First-principles data

SnTiPb2O6 (I4mm)
functional: HSE06
calculated energy gap: 3.6 eV

VHgO3 (P21/c)
functional: GW (G0W0 from r2SCAN)
calculated energy gap: 3.3 eV

TlIrLi2H6 (R-3)
functional: G0W0 with spin-orbit coupling
calculated energy gap: 3.5 eV

γ-copper(I) bromide
functional: DD-r2SCANH with spin-orbit coupling
calculated energy gap: 2.6 eV
experiment: band gap = 3.07 eV (zinc blende, 0 K, direct)

HF4N (Cmc21)
functional: HSE06
calculated energy gap: 9.0 eV

HgSb2S4 (C2/m)
functional: HSE06
calculated energy gap: 1.6 eV

fergusonite cerium niobate
functional: HSE06
calculated energy gap: 2.8 eV
experiment: band gap = 3.25 eV (monoclinic fergusonite, powder, 300 K, diffuse reflectance)

Th2AsO5F (P-1)
functional: HSE06
calculated energy gap: 5.4 eV